Computed values

Compound & Space group & System & Functional & Remark & Highest optical phonon frequency at Γ [cm⁻¹] & experimental value \\
\hline
MgHfN2 & I41/amd & - & MACE-MPA-0 (machine-learned potential) & without LO-TO splitting & 481 & - \\
AlSr$_2$Zn & R3m, rhombohedral & - & PET-OMat-S (machine-learned potential) & without LO-TO splitting & 250 & - \\
wurtzite gallium(III) nitride & - & +6.75% shear, axes [1-100] and [11-20] & PET-MAD-S 1.6 (machine-learned potential) & without LO-TO splitting & 682 & unstrained GaN (P63mc): highest zone-centre phonon = 692 cm⁻¹ (300 K, inelastic x-ray scattering) \\
MoO$_{12}$Y$_6$ & R-3, rhombohedral & uniaxial strain ε = -1.5% along [11-20] & PBEsol & without LO-TO splitting & 750 & - \\
AuO$_3$Ta & R-3c, rhombohedral & using the AgTaO$_3$ cell parameters & SevenNet-l3i5+D3(BJ) (machine-learned potential) & without LO-TO splitting & 843 & - \\
F$_6$SrTh & R-3, rhombohedral & - & PBEsol & without LO-TO splitting & 558 & - \\
Au$_3$Nb & P4/mmm, tetragonal & - & PET-MAD-S 1.6 (machine-learned potential) & without LO-TO splitting & 190 & - \\
Au$_2$CsK$_2$P$_2$Rb & Pm, monoclinic & +2% biaxial strain in (001), no Poisson relaxation & HSE06 & without LO-TO splitting & 295 & - \\
AlNiRh$_2$ & P4/mmm, tetragonal & - & MACE-MPA-0 (machine-learned potential) & without LO-TO splitting & 279 & - \\
Hf$_2$In$_2$N & R-3m, rhombohedral & at a pressure of 12 GPa & PBEsol & without LO-TO splitting & 598 & - \\
BiNaSrZn & F-43m, cubic & - & PBEsol & without LO-TO splitting & 142 & - \\
GeSe$_2$Sn & P4/mmm, tetragonal & - & r2SCAN & without LO-TO splitting & 108 & - \\